Calculated properties

With PBEsol, we obtain for Sr3TiMoO7 (I4mm, #107) (under uniaxial strain of +0.8% in the [100] direction) an average DOS within approximately ±0.4 eV of the Fermi level of 0.223 states/eV per atom, a strain-induced change in total energy of 0.657 meV atom⁻¹ and a stress along the uniaxial loading direction (positive for tension) of 2.192 GPa. Calculations on LiMgAs (F-43m) (-0.75% uniaxial strain along [001]) with HSE06@PBE yield a calculated band-gap energy of 1.96 eV. Calculations on B2 NiAl (Pm-3m) (at 1.5 GPa) with BLYP yield an average DOS within approximately ±0.2 eV of the Fermi level of 0.424 states/eV per atom and a Fermi-surface average of v_F of 7.037 10⁵ m/s. Calculations on ordered Ta0.4Nb0.6N (P-6m2, #187) with SCAN (remark: doubtful: it includes the strain energy of another functional's geometry) yield a formation enthalpy of -1.26 eV per atom. With PBEsol, we obtain for a two-dimensional crystal of ordered InSe0.5S0.5 an ionization energy of 6.18 eV. Calculations on ordered Hf0.75Ti0.25O2 (P2/m, #10) (pressure: 1.5 GPa) with PBE yield a volume per atom of 12.2 Å^3/atom. With vdW-DF-cx, we obtain for Pb2ZrSnO6 (Pmm2) (remark: doubtful: it includes the strain energy of another functional's geometry) a formation enthalpy of -2.18 eV per atom. With vdW-DF-cx, we obtain for WSSe (Cm, #8) a harmonic mean of the directional hole effective masses of 0.770 m0. With PBEsol, we obtain for Ru2NiAg (R-3m) a formation enthalpy of 0.36 eV per atom. With revTPSS, we obtain for HfZrCN (R3m, #160) (-2.4% (0001) biaxial strain) an average DOS within approximately ±0.2 eV of the Fermi level of 0.241 states/eV per atom and a Fermi-surface average of v_F of 8.602 10⁵ m/s. Calculations on RuCoPtSi6 (P-3m1, #164) (P-3m1 chemical order, 0% hetero-pairs) with PET-OMat-S (machine-learned potential) yield a configurational energy (P3m1 ordering taken as zero) of 15.66 meV atom⁻¹. With r2SCAN, we obtain for Co2Au3 (R-3m, #166) an average DOS within approximately ±0.2 eV of the Fermi level of 0.681 states/eV per atom, a spin polarization near the Fermi level of -61.86 % and a maximum local spin moment of 2.119 μB. With PBE, we obtain for CsCl-type TiPd a volume per atom of 16.0 Å^3/atom. When it is measured, the volume is 16.08 Å³/atom (diffraction). With MACE-MPA-0 (machine-learned potential), we obtain for YZr2Ni3Al3 (Imm2, #44) (ε_biax = +2.4% in the (001) plane, all other strains zero) a strain-induced change in total energy of 14.95 meV atom⁻¹ and an average in-plane stress (σ_xx + σ_yy)/2 (tensile > 0) of 5.585 GPa. With RPBE, we obtain for ordered Zr0.5Ti0.5S2 (P-4m2, #115) a volume per atom of 20.2 Å^3/atom. Calculations on InScZnO4 (R3m, #160) (under uniaxial strain of -2% in the [11-20] direction) with LDA yield an effective mass of electrons of 0.27 m0. With LDA, we obtain for Li2BiNbO6 (R3, #146) (+1.5% axial strain along [0001] at fixed cross-section) (remark: doubtful) a harmonic mean of the directional hole effective masses of 2.454 m0. Calculations on Hf2TiSiO8 (I-4m2, #119) (under uniaxial strain of -1.2% in the [110] direction) with PBEsol (remark: doubtful) yield a minimum first-shell coordination distance d_min of Hf of 2.058 Å. Calculations on LuScSi2O7 (C2, #5) (pressure: 2 GPa) with r2SCAN yield a lattice constant a of 6.637 Å, a b lattice parameter of 8.613 Å, a lattice parameter c of 4.678 Å, a D_calc of 4.925 g/cm³, a nearest-neighbor distance averaged over all atoms of 1.718 Å and a minimum first-shell coordination distance d_min of Lu of 2.179 Å. With HSE06@PBE, we obtain for CaMg2As2 (P-3m1, #164) (+0.8% (0001) biaxial strain) a calculated lowest direct bandgap of 2.287 eV. With PET-OMAD-S (machine-learned potential), we obtain for Ti4InAlN2 (P-6m2, #187) (-2.4% (11-20) biaxial strain) a strain-induced change in total energy of 14.89 meV atom⁻¹ and an average in-plane stress (σ_xx + σ_yy)/2 (tensile > 0) of -7.619 GPa. With PBEsol, we obtain for Al3As2P (P3m1, #156) a bulk modulus B_0 of 77 GPa. Calculations on CeB6 (Pm-3m, #221) with PBEsol+D3(BJ) (remark: doubtful) yield an average DOS within approximately ±0.2 eV of the Fermi level of 0.687 states/eV per atom and a spin polarization near the Fermi level of 58.55 %. Calculations on a two-dimensional crystal of Ge3S4Se2 (in the Sn3S4Se2 lattice) with PBE (remark: doubtful) yield a CBM depth below vacuum of 5.81 eV.